In experiments on unstrained MnAlGe (P4/nmm), the volume is 15.15 Å³/atom (diffraction).
Task: estimate the DFT (LDA) result for Cu2Sb-type MnAlGe [P4/nmm] (+2% biaxial strain in the (110) plane).
Answer: volume 14 Å^3/atom